First-principles data

Compound  Space group  System  Method  Result  experimental value
Ba3SrTa2O9  No. 164  -  MACE-MPA-0 (machine-learned potential)  V/N 16.1 A^3/atom  Ba3SrTa2O9 (P63/mmc): volume = 16.34 Å³/atom (diffraction)
NiAs-type MgSe  No. 194  +0.75% (0001) biaxial strain  HSE06 hybrid DFT  calculated lowest direct bandgap 3.369 eV; strain energy 1.135 meV atom⁻¹; mean in-plane stress σ∥ (positive = tensile) 1.137 GPa  unstrained MgSe (zincblende, F-43m): band gap = 4.0 eV